Calculated properties

## ClCs₄N in P4̄3m, Si substitutional on N (Si_N), site fraction 1/4
PBEsol results
remark: doubtful: the moment doesn't fit the electron count, so bands are partly filled on this k-mesh
total magnetization of the cell: 1.317 μ_B
largest on-site spin moment: 0.385 μ_B

## wurtzite CdTe(101̄0) surface, 16.2 Å thin film
HSE06@PBE results
electron affinity (EA): 4.02 eV
experimental value: CdTe (F-43m): electron affinity = 4.28 eV (p-type)

## layered LiTiO2 in R-3m
LDA results
electronic density of states near the Fermi level (within about 0.4 eV): 0.396 states/eV per atom

## ScAg2 in I4/mmm, (001) surface, 17.9 Å film
PBEsol results
remark: doubtful: it includes the strain energy of another functional's geometry
E_surf: 1.61 J m-2

## GeMg₆SiSn(100) surface in Imm2, 9.2 Å thin film
HSE06 results
theoretical band gap Eg: 0.88 eV

## TiSnS3Se in P3m1
PBE+D3(BJ) results
length of lattice vector a: 3.555 Å
unit-cell parameter c: 11.54 Å

## Al₄As₆GaIn in P2, neutral As vacancy (V_As) (next to 2 Al, 1 Ga and 1 In), 24-atom simulation cell
PBE0 results
remark: doubtful
total magnetization of the cell: 0.000 μ_B
largest on-site spin moment: 0.000 μ_B

## Co in Fm-3m, (111) surface, 8.0 Å film
PBE results
net magnetization: 1.66 μB/atom

## ZrNi5 in F-43m, neutral Zr vacancy, 24-atom cell
PBE results
remark: doubtful
electronic density of states near the Fermi level (within about 0.4 eV): 1.497 states/eV per atom

## Th2S3-type O₃Ti₂(001) surface in Pnma, 8.2 Å thin film
AM05 results
remark: doubtful: it includes the strain energy of another functional's geometry
E_surf: 2.04 J m-2

## GaLiO₂ in P4/mmm
PBE+D3(BJ) results
cell volume per atom: 8.5 Å^3/atom
experimental value: GaLiO2 (Pna21): volume = 10.75 Å³/atom (diffraction)

## MgSe₂Zn in R3m, Ag substitutional on Zn (Ag_Zn), site fraction 1/7
SevenNet-0 (machine-learned potential) results
substitutional energy: 1.43 eV

## Fe₂MoTi in P4/mmm
PBE results
lowest zone-centre optic mode frequency (negative when imaginary): 148.2 cm^-1

## Al₃GaN₆Sc₂ in Cm
PET-MAD-S 1.6 (machine-learned potential) results
bulk modulus K: 177 GPa

## α-Ga2O3 in R-3c, (0001) surface, 4.5 Å film
LDA results
remark: doubtful: it includes the strain energy of another functional's geometry
E_surf: 1.64 J m-2

## TiWTaC3 in Pm, neutral Ti vacancy (site 1 of 2), 24-atom cell, from the pure elements
PBEsol results
remark: doubtful: it includes the strain energy of another functional's geometry
defect formation energy: 5.47 eV

## PtCuAl4 in R-3m
PBEsol results
electronic density of states near the Fermi level (within about 0.4 eV): 0.345 states/eV per atom

## NSc, (001)-oriented film, approx. thickness 11 Å, Y instead of the outermost Sc
PBE results
VBM depth below vacuum: 2.27 eV

## Cd2ZnSeTe2 in P3m1
PET-OMAD-S (machine-learned potential) results
cell volume per atom: 30.1 Å^3/atom

## anti-CdCl2-type Cs₂O(112̄0) surface, 4.1 Å thin film
PET-MAD-S 1.6+D3(BJ) (machine-learned potential) results
E_surf: 0.26 J m-2

## CK₂Sn₂Te in P3m1
PBEsol results
cell volume per atom: 27.4 Å^3/atom

## MgO₃Zn₂ in Imm2, neutral O vacancy (V_O) (site 1 of 3), +1% biaxial strain in the (100) plane (cubic {110}), 30-atom supercell
BLYP results
theoretical max. energy gap near EF: 2.317 eV
theoretical ε(lowest unoccupied) − ε(highest occupied): 2.317 eV
experimental value: MgO3Zn2 (alloy, P63mc): band gap = 3.99 eV (film, optical transmission)

## HfSi₂(100) surface in Fddd, 6.3 Å thin film
PBE results
E_surf: 2.02 J m-2

## Se in C2
vdW-DF-cx results
remark: doubtful: it relaxed to a cell whose proportions differ from the given one's by over 8%
cell volume per atom: 25.2 Å^3/atom
experimental value: Se (P21/c): volume = 28.47 Å³/atom (173 K, diffraction)